Relaxed structures from a DFT study of Pb on Ge's site in GeSe (Pnma)

They can include metastable forms and reference structures, such as a clean host or a free molecule. Learned potentials proposed many of the starting structures, and made any amorphous part.

A periodic cell (Ge23PbSe24), relaxed in r2SCAN+rVV10:
48
Lattice="0 -3.7969 -9.0978 0 -11.3908 0 -10.9665 0 -4.5489" pbc="T T T"
Se -9.257 -8.522 -11.425
Se -9.305 -4.829 -11.376
Se -9.297 -12.201 -11.345
Ge -6.819 -12.277 -10.851
Ge -6.833 -4.712 -10.857
Ge -6.769 -8.474 -10.818
Ge -1.439 -12.333 -9.627
Ge -1.323 -8.556 -9.609
Ge -1.422 -4.777 -9.647
Se -7.148 -2.813 -9.186
Se -7.088 -10.386 -9.146
Se -7.136 -6.599 -9.141
Se -3.866 -12.376 -9.028
Se -3.795 -8.582 -9.014
Se -3.846 -4.8 -9.027
Ge -9.562 -10.415 -8.617
Ge -9.61 -6.635 -8.571
Ge -9.61 -2.84 -8.606
Ge -4.164 -10.478 -7.335
Ge -4.15 -6.712 -7.328
Ge -4.178 -2.905 -7.35
Se -9.25 -12.316 -6.938
Se -9.222 -8.528 -6.905
Se -9.298 -4.72 -6.909
Se -1.673 -10.466 -6.746
Se -1.653 -6.662 -6.748
Se -1.68 -2.866 -6.729
Ge -6.758 -12.287 -6.295
Ge -6.734 -8.492 -6.286
Ge -6.823 -4.692 -6.29
Ge -1.333 -12.343 -5.054
Ge -1.312 -8.56 -5.068
Ge -1.323 -4.769 -5.061
Se -7.074 -10.399 -4.644
Se -7.134 -6.593 -4.609
Se -7.152 -2.801 -4.62
Se -3.806 -12.397 -4.499
Se -3.791 -8.573 -4.501
Se -3.804 -4.785 -4.501
Pb -9.908 -10.415 -4.192
Ge -9.597 -6.61 -3.985
Ge -9.613 -2.856 -3.993
Ge -4.213 -10.494 -2.853
Ge -4.181 -6.688 -2.838
Ge -4.169 -2.909 -2.819
Se -1.727 -10.453 -2.209
Se -1.695 -6.667 -2.193
Se -1.679 -2.873 -2.205

A periodic cell (Ge23PbSe24, charge -2), relaxed in r2SCAN+rVV10:
48
Lattice="0 -3.7969 -9.0978 0 -11.3908 0 -10.9665 0 -4.5489" pbc="T T T"
Ge -9.645 -6.61 -13.092
Ge -9.578 -10.409 -13.027
Se -9.258 -8.476 -11.403
Se -9.32 -4.775 -11.396
Se -9.251 -12.177 -11.271
Ge -6.808 -4.679 -10.87
Ge -6.747 -12.262 -10.826
Ge -6.762 -8.468 -10.772
Ge -1.449 -12.346 -9.589
Ge -1.393 -4.8 -9.63
Se -7.136 -2.8 -9.169
Se -7.029 -10.353 -9.067
Se -3.817 -8.587 -9.053
Se -7.128 -6.564 -9.124
Se -3.887 -4.785 -9.064
Se -3.875 -12.392 -8.963
Ge -9.655 -2.796 -8.65
Ge -9.547 -10.405 -8.599
Ge -9.601 -6.618 -8.55
Ge -4.165 -6.671 -7.363
Ge -4.143 -10.459 -7.315
Ge -4.245 -2.937 -7.252
Se -9.257 -12.288 -6.927
Se -9.346 -4.675 -6.929
Se -9.182 -8.488 -6.85
Se -1.668 -6.687 -6.8
Se -1.683 -2.879 -6.75
Se -1.621 -10.498 -6.71
Ge -6.711 -12.231 -6.298
Ge -6.842 -4.673 -6.287
Ge -6.69 -8.496 -6.219
Ge -1.301 -8.559 -5.082
Ge -1.338 -4.761 -5.09
Ge -1.278 -12.383 -5.01
Se -7.023 -10.376 -4.552
Se -7.106 -6.555 -4.551
Se -3.858 -4.792 -4.562
Se -7.17 -2.771 -4.632
Se -3.807 -12.399 -4.501
Se -3.779 -8.583 -4.499
Pb -9.943 -10.367 -4.233
Ge -4.186 -6.671 -2.864
Ge -4.243 -10.502 -2.821
Ge -4.201 -2.9 -2.812
Se -1.695 -2.901 -2.284
Se -1.711 -10.47 -2.174
Se -1.696 -6.701 -2.192
Ge -1.344 -4.743 -0.558

A periodic cell (Ge23PbSe24, charge -1, atomic moments summing to 0.5 μB), relaxed in r2SCAN+rVV10:
48
Lattice="0 -3.7969 -9.0978 0 -11.3908 0 -10.9665 0 -4.5489" pbc="T T T"
Ge -9.577 -10.412 -13.069
Se -9.248 -8.506 -11.426
Se -9.311 -4.804 -11.396
Se -9.272 -12.194 -11.324
Ge -6.784 -12.278 -10.854
Ge -6.819 -4.706 -10.873
Ge -6.756 -8.476 -10.809
Ge -1.445 -12.346 -9.62
Ge -1.334 -8.552 -9.637
Ge -1.409 -4.785 -9.649
Se -7.143 -2.814 -9.192
Se -7.049 -10.378 -9.123
Se -7.123 -6.589 -9.14
Se -3.868 -12.386 -8.999
Se -3.801 -8.581 -9.029
Se -3.858 -4.794 -9.035
Ge -9.543 -10.414 -8.619
Ge -9.595 -6.628 -8.572
Ge -9.629 -2.826 -8.629
Ge -4.144 -10.47 -7.325
Ge -4.134 -6.692 -7.331
Ge -4.184 -2.921 -7.298
Se -9.249 -12.304 -6.94
Se -9.196 -8.511 -6.892
Se -9.311 -4.704 -6.926
Se -1.637 -6.68 -6.775
Se -1.639 -10.485 -6.735
Se -1.654 -2.874 -6.739
Ge -6.732 -12.273 -6.303
Ge -6.707 -8.503 -6.265
Ge -6.818 -4.687 -6.298
Ge -1.3 -8.569 -5.074
Ge -1.302 -4.769 -5.08
Ge -1.303 -12.359 -5.033
Se -7.044 -10.398 -4.61
Se -7.11 -6.58 -4.591
Se -7.158 -2.796 -4.631
Se -3.805 -12.403 -4.513
Se -3.785 -8.572 -4.521
Se -3.812 -4.789 -4.54
Pb -9.922 -10.393 -4.226
Ge -9.627 -2.841 -4
Ge -4.249 -10.495 -2.864
Ge -4.185 -6.676 -2.862
Ge -4.183 -2.91 -2.825
Se -1.736 -10.464 -2.201
Se -1.7 -6.687 -2.201
Se -1.686 -2.886 -2.246

A periodic cell (Ge47PbSe48), relaxed in r2SCAN+rVV10:
96
Lattice="-10.9665 0 9.0978 10.9665 0 9.0978 0 11.3908 9.0978" pbc="T T T"
Se -1.659 0.948 2.358
Ge -1.357 2.868 4.037
Se 3.852 0.951 4.514
Ge 1.36 0.951 5.068
Ge 1.368 4.77 5.093
Ge -4.128 0.951 6.305
Se 1.618 2.85 6.778
Se 1.629 6.662 6.819
Se -1.628 0.947 6.87
Se -1.625 4.752 6.875
Ge 4.112 2.85 7.351
Ge -1.341 2.848 8.566
Ge -1.356 6.643 8.579
Se 3.849 0.948 9.05
Se -7.035 0.95 9.082
Se -3.84 2.853 9.138
Se 7.065 2.853 9.143
Se 3.854 4.739 9.062
Se -3.858 6.644 9.148
Pb -9.897 0.95 9.541
Ge 1.355 0.95 9.642
Ge 1.36 4.725 9.648
Ge 1.361 8.501 9.706
Ge -4.153 0.948 10.823
Ge 6.807 0.948 10.843
Ge -4.135 4.74 10.844
Ge 6.819 4.758 10.854
Ge -4.145 8.527 10.853
Se 1.632 2.835 11.349
Se -1.639 0.95 11.412
Se -1.63 4.741 11.412
Se 1.639 6.59 11.367
Se -1.642 8.539 11.417
Se -9.371 2.982 11.471
Se 1.596 10.309 11.473
Ge 4.132 2.848 11.92
Ge -6.879 2.874 11.922
Ge 4.144 6.626 11.94
Ge -6.825 6.664 11.942
Ge 4.089 10.417 11.923
Ge -1.362 2.84 13.114
Ge -1.349 6.637 13.11
Ge -1.357 10.422 13.138
Se 3.873 0.951 13.62
Se 3.865 4.73 13.633
Se -7.102 8.56 13.634
Se -3.868 2.852 13.673
Se 7.11 2.852 13.701
Se -7.089 4.777 13.651
Se -3.852 6.647 13.685
Se 7.115 6.638 13.687
Se 3.878 8.511 13.65
Se -3.856 10.44 13.702
Ge 1.381 0.951 14.195
Ge 1.364 4.743 14.213
Ge 1.369 8.52 14.187
Ge -4.173 0.947 15.355
Ge -4.155 4.749 15.372
Ge 6.836 4.749 15.403
Ge -4.134 8.537 15.397
Ge 6.813 8.537 15.372
Se 1.673 2.839 15.898
Se 1.63 6.628 15.916
Se 1.616 10.44 15.872
Se -1.674 0.947 15.952
Se -1.646 4.748 15.964
Se -1.629 8.538 15.971
Se 9.322 8.541 15.964
Ge 4.108 10.438 16.445
Ge 4.189 2.843 16.51
Ge 4.123 6.626 16.486
Ge -6.844 6.664 16.489
Ge -6.777 10.45 16.509
Ge -1.442 2.868 17.641
Ge 9.525 10.419 17.645
Ge -1.359 6.648 17.675
Ge -1.341 10.439 17.668
Se 3.863 4.743 18.209
Se -3.861 6.64 18.244
Se -7.103 8.549 18.208
Se 3.853 8.549 18.159
Se -3.841 10.434 18.233
Se 7.065 10.436 18.241
Ge 1.36 8.564 18.745
Ge 1.359 4.787 18.801
Ge -4.135 8.545 19.938
Se 1.634 10.456 20.446
Se -1.643 4.748 20.513
Se 1.639 6.699 20.463
Se -1.631 8.544 20.511
Ge 4.133 10.445 21.02
Ge -1.35 6.648 22.208
Ge -1.362 10.447 22.209
Se -3.866 10.434 22.771
Ge 1.363 8.546 23.309
Se 1.673 10.452 24.994

A periodic cell (Ge23PbSe24), relaxed in HSE06:
48
Lattice="0 -3.7969 -9.0978 0 -11.3908 0 -10.9665 0 -4.5489" pbc="T T T"
Se -9.252 -8.515 -11.421
Se -9.307 -4.829 -11.368
Se -9.301 -12.197 -11.343
Ge -6.835 -12.271 -10.84
Ge -6.778 -8.472 -10.803
Ge -6.845 -4.712 -10.846
Ge -1.427 -4.788 -9.656
Ge -1.456 -12.329 -9.647
Ge -1.328 -8.561 -9.611
Se -7.153 -2.809 -9.181
Se -7.088 -10.383 -9.134
Se -7.139 -6.597 -9.129
Se -3.872 -12.377 -9.033
Se -3.794 -8.585 -9.025
Se -3.844 -4.803 -9.039
Ge -9.558 -10.412 -8.612
Ge -9.606 -6.627 -8.568
Ge -9.607 -2.834 -8.599
Ge -4.166 -2.909 -7.362
Ge -4.158 -10.479 -7.344
Ge -4.142 -6.713 -7.34
Se -9.244 -12.311 -6.937
Se -9.21 -8.523 -6.909
Se -9.287 -4.715 -6.908
Se -1.678 -10.469 -6.75
Se -1.658 -6.668 -6.75
Se -1.682 -2.872 -6.731
Ge -6.765 -12.282 -6.284
Ge -6.738 -8.492 -6.266
Ge -6.824 -4.689 -6.276
Ge -1.335 -12.345 -5.061
Ge -1.319 -8.566 -5.074
Ge -1.32 -4.776 -5.069
Se -7.065 -10.399 -4.629
Se -7.131 -6.589 -4.595
Se -7.155 -2.797 -4.608
Se -3.805 -12.4 -4.513
Se -3.793 -8.576 -4.515
Se -3.794 -4.792 -4.511
Pb -9.894 -10.415 -4.171
Ge -9.589 -6.602 -3.978
Ge -9.609 -2.85 -3.986
Ge -4.208 -10.496 -2.868
Ge -4.175 -6.694 -2.848
Ge -4.166 -2.912 -2.836
Se -1.733 -10.461 -2.21
Se -1.699 -6.657 -2.204
Se -1.689 -2.884 -2.209

A periodic cell (Ge23PbSe24), relaxed in DD-RSH-CAM:
48
Lattice="0 -3.7969 -9.0978 0 -11.3908 0 -10.9665 0 -4.5489" pbc="T T T"
Ge -9.599 -10.401 -13.076
Ge -9.62 -6.646 -13.084
Se -9.252 -8.515 -11.42
Se -9.306 -4.828 -11.363
Se -9.299 -12.198 -11.338
Ge -6.823 -12.27 -10.839
Ge -6.767 -8.471 -10.804
Ge -6.834 -4.71 -10.846
Ge -1.422 -4.79 -9.656
Ge -1.452 -12.326 -9.646
Ge -1.316 -8.561 -9.609
Se -7.153 -2.808 -9.177
Se -7.086 -10.381 -9.13
Se -7.14 -6.596 -9.126
Se -3.876 -12.378 -9.036
Se -3.793 -8.586 -9.028
Se -3.847 -4.805 -9.042
Ge -9.567 -10.413 -8.616
Ge -9.616 -6.627 -8.57
Ge -9.617 -2.834 -8.601
Ge -4.178 -2.91 -7.361
Ge -4.168 -10.479 -7.343
Ge -4.152 -6.715 -7.339
Se -9.243 -12.311 -6.936
Se -9.21 -8.524 -6.908
Se -9.289 -4.715 -6.906
Se -1.678 -10.469 -6.753
Se -1.657 -6.668 -6.752
Se -1.683 -2.872 -6.732
Ge -6.754 -12.281 -6.283
Ge -6.727 -8.491 -6.266
Ge -6.815 -4.688 -6.277
Ge -1.324 -12.345 -5.059
Ge -1.307 -8.566 -5.073
Ge -1.309 -4.776 -5.068
Se -7.06 -10.398 -4.623
Se -7.131 -6.588 -4.592
Se -7.156 -2.797 -4.605
Se -3.804 -12.401 -4.515
Se -3.792 -8.576 -4.518
Se -3.794 -4.793 -4.515
Pb -9.904 -10.415 -4.174
Ge -4.219 -10.497 -2.867
Ge -4.186 -6.695 -2.849
Ge -4.176 -2.914 -2.836
Se -1.733 -10.461 -2.213
Se -1.699 -6.656 -2.207
Se -1.688 -2.885 -2.213
